1. HfTiTe$_{4}$ (space group P2/m, No. 10), at 1.5 GPa: r²SCAN+D3(BJ) lowest optical phonon at the zone centre (negative if imaginary) 78.30 cm⁻¹
2. HfPt$_{4}$Se$_{9}$Te (space group P3m1, No. 156): rVV10 calculated band gap 0.0 eV
3. Na$_{4}$BaAs$_{2}$ (space group R-3m, No. 166): r2SCAN formation energy -0.8 eV per atom
4. MgLa$_{2}$ (space group Cmcm, No. 63), +1% biaxial strain in the (001) plane: r2SCAN longest distance from La to its first shell of neighbours 4.196 Å, strain normal to the (001) plane -0.594 %
5. Sc6AlN7 (space group Immm), +1.6% biaxial strain in the (001) plane, other dimensions held: PBEsol (remark: doubtful: two programs disagree under PBEsol) energy relative to the unstrained cell 9.034 meV/atom
6. MgYGaGe$_{2}$ (space group P3m1, No. 156): PBEsol (remark: without LO-TO splitting) highest zone-center phonon frequency 290 cm⁻¹
7. TaPt (space group P4/nmm, No. 129): PBEsol elastic constant C13 190.8 GPa, elastic constant C33 371.8 GPa, elastic constant C44 134.8 GPa, Poisson's ratio (Hill average) 0.343
8. MgZnSi$_{2}$N$_{4}$ (space group I-4, No. 82): PET-MAD-S 1.6 (machine-learned potential) formation energy -1.2 eV per atom
9. Cs2RbBi3Te2SSe3 (space group P1): r2SCAN volume 35 Å³ per atom
10. RbCuS (space group Cmcm, No. 63): r²SCAN+D4 formation energy -0.8 eV per atom
11. SnB$_{2}$O$_{3}$Br$_{2}$ (space group P31m, No. 157): HSE06 (remark: doubtful: it includes the strain energy of another functional's geometry) formation energy -1.4 eV per atom
12. CsCl-type NiAl, +2% uniaxial strain along [110]: mBEEF volume 12 Å³ per atom [experiment: unstrained NiAl (Pm-3m): volume 11.96 Å³/atom (diffraction)]
13. Ca$_{4}$AlGa$_{3}$O$_{10}$ (space group Fmm2, No. 42): PBEsol (remark: without LO-TO splitting) highest zone-center phonon frequency 773 cm⁻¹
14. MgSc$_{4}$Zr (space group P4/mmm, No. 123): HSE06 density of states within about 0.4 eV of the Fermi level 1.061 states/eV per atom
15. BeCd$_{2}$ZnSe$_{4}$ (space group R3m, No. 160), on the lattice of BeCd2ZnS4: r2SCAN (remark: without LO-TO splitting) highest zone-center phonon frequency 599 cm⁻¹
16. Cs$_{3}$Au$_{2}$Br (space group Immm, No. 71): MACE-MPA-0+D3(BJ) (machine-learned potential) bulk modulus 11 GPa
17. Na$_{2}$MgZrSe$_{4}$ (space group P2/m, No. 10), -0.5% biaxial strain in the (010) plane: HSE12 calculated smallest direct gap 1.767 eV
18. HfS$_{3}$ (space group P2$_{1}$/m, No. 11), +3% uniaxial strain along [100]: r²SCAN+D3(BJ) energy relative to the unstrained cell 5.748 meV/atom, uniaxial stress, positive in tension 2.857 GPa
19. Ba$_{5}$V$_{4}$O$_{15}$ (space group P-3m1, No. 164): PET-MAD-S 1.6+D3(BJ) (machine-learned potential) volume 13 Å³ per atom
20. ScAl$_{4}$As$_{5}$ (space group I-4, No. 82): HSE06 calculated band gap 2.3 eV
21. Cu3Au-type PtCu$_{3}$, -1.2% biaxial strain in the (001) plane: r2SCAN (remark: doubtful) mean Fermi velocity 6.130 10⁵ m/s
22. Ca$_{4}$H$_{3}$F$_{5}$ (space group P-43m, No. 215): PBEsol mean electron effective mass 1.50 electron masses
23. NiNbVO6 (space group P1): PBEsol formation energy -2.1 eV per atom
24. MoTaNbAl$_{9}$ (space group Fmm2, No. 42): HSE06 calculated band gap 0.0 eV